Sc5Co4In [P4/mmm, No. 123] / PBEsol / bulk modulus 109 GPa
MgCd [R-3m] / PBEsol / bulk modulus 48 GPa
Hf2LuCo9 [R-3m, No. 166] / PET-OMat-S (machine-learned potential) / bulk modulus 149 GPa
Ga3B3As4Bi2 [P3m1, No. 156] / SevenNet-l3i5 (machine-learned potential) / bulk modulus 68 GPa
La2Ni3MnSi4 [P-4m2, No. 115], in the unit cell of La2Ni3MnGe4 / PET-OMat-S (machine-learned potential) / bulk modulus 79 GPa
Fe4Pd4Ni [I4/mmm, No. 139] / MACE-MPA-0 (machine-learned potential) / bulk modulus 161 GPa
Sc3Cu2Zn [P4/mmm] / SG4 / bulk modulus 91 GPa
NaHF2 [R-3m, No. 166] / SevenNet-0 (machine-learned potential) / bulk modulus 33 GPa
Mg3CdZnSeTe4 [Cm, No. 8] / MACE-MPA-0 (machine-learned potential) / bulk modulus 38 GPa
Cd3ZnSeTe3 [P3m1] / PBEsol / bulk modulus 45 GPa
HgCdSTe [R3m] / SevenNet-0 (machine-learned potential) / bulk modulus 38 GPa
Cu5S [C2/m] / PBEsol / bulk modulus 141 GPa
Sr3CaO4 [Pm-3m] / rigid-ion Morse (force field) / bulk modulus 83 GPa
AlB2-type CrB2 [P6/mmm] / PBEsol / bulk modulus 252 GPa [measured: bulk modulus = 230 GPa (powder, high-pressure X-ray diffraction)]
Ta4Mo3 [I4/mmm, No. 139] / PET-MAD-S 1.6 (machine-learned potential) / bulk modulus 177 GPa
Ti3Ag2Al [P4/mmm, No. 123] / PET-OMat-S (machine-learned potential) / bulk modulus 105 GPa
CrOs3Al2 [Cmmm, No. 65] / SevenNet-0 (machine-learned potential) / bulk modulus 219 GPa
Zr6MoCu [Pmmm, No. 47] / r2SCAN / bulk modulus 106 GPa
Heusler Co2FeGa / PBEsol / bulk modulus 216 GPa
HfWMn4 [P-3m1] / r2SCAN / bulk modulus 266 GPa
pyrite-type SiO2 / LDA / bulk modulus 341 GPa [measured: SiO2 (rutile-type (stishovite), P42/mnm): bulk modulus = 302 GPa (ultrasonic interferometry)]
BaLuTe2Cl [P4/mmm] / PET-MAD-S 1.6 (machine-learned potential) / bulk modulus 43 GPa
NbNi4 [R-3m, No. 166] / r2SCAN / bulk modulus 189 GPa
TaRu2Al2Ge [I4/mmm, No. 139] / PBEsol / bulk modulus 204 GPa